TaTiN2 [Imm2], +3% biaxial strain in the (010) plane / DFT-PBE / a-axis length: 3.018 angstrom / b: 5.555 angstrom / c-axis length: 5.220 angstrom / calculated density: 9.746 g/cm^3 / mean nearest-neighbor separation: 2.224 angstrom / shortest Ta nearest-neighbour distance: 2.223 angstrom
AlGaO3 [Cm] / DFT-PBEsol / volume per atom: 14 A^3/atom
C₂NbTa [R3̄m, No. 166], on the lattice of NbVC2 / DFT (LDA) / density of states N(E) averaged over approximately E_F ± 0.2 eV: 0.312 states/eV per atom / mean magnitude of the group velocity on the Fermi surface: 7.957 10⁵ m/s
Au₅Br₄F [I4/mmm, No. 139] / DFT-PBE / formation enthalpy: 0.0 eV/atom
Hg₂O [Pn3̄m, No. 224] / DFT-r2SCAN / calculated density: 9.871 g/cm^3 / mean nearest-neighbor separation: 2.250 angstrom / a-axis length: 5.197 angstrom / average nearest-neighbor distance at the 2-coordinate Hg site: 2.250 angstrom
fluorite CdF₂ [Fm3̄m, No. 225], -2% biaxial strain in the (111) plane / PBE0@PBE / computed minimum direct band gap: 6.278 eV [measured: unstrained CdF2 (Fm-3m): smallest direct gap 8.7 eV]
Cu2InGaO4 [P-3m1] / MACE-MPA-0 (machine-learned potential) / elastic stiffness coefficient c44: 27.30 GPa / Poisson's ratio from the Hill-averaged bulk and shear moduli: 0.347 / v_L (polycrystal): 5.579 km/s / isotropic aggregate V_S: 2.697 km/s / elastic-constant Debye temperature T_D: 384.4 K
zinc-blende SZn / DFT-PBE / computed minimum direct band gap: 2.015 eV [measured: band gap 3.6 eV (sphalerite, at Γ)]
HfO₆Pb₂Zr [R3m, No. 160] / DFT-PBE / computed band-gap energy: 3.1 eV
CaO₆Sn₂Sr [Fm3̄m, No. 225] / DFT-r2SCAN / volume per atom: 13 A^3/atom
InGa3AlSbAs4 [Cm] / DFT (LDA) (remark: doubtful: it includes the strain energy of another functional's geometry) / formation enthalpy: -0.3 eV/atom
IK [Pm3̄m, No. 221], +1.6% biaxial strain in the (110) plane / DFT (LDA) / electron band mass: 0.27 m₀ [measured: unstrained IK (Fm-3m): electron mass 0.536 m_e (polaron mass, cyclotron resonance)]
CaCdO₂ [P4/mmm, No. 123] / DFT-PBEsol / computed band-gap energy: 0.0 eV [measured: Cd0.5Ca0.5O (alloy, Fm-3m): optical gap 2.83 eV]
otavite (CCdO₃) / DFT (LDA) / directional harmonic mean hole mass ⟨1/m_h*⟩⁻¹: 1.554 m₀
SbSi₃Zr₂ [C2/m, No. 12] / DFT-PBE / average nearest-neighbor distance at the 8-coordinate Sb site: 2.926 angstrom
CuInSn2P4 [I-4] / PET-OMAD-S (machine-learned potential) / volume per atom: 23 A^3/atom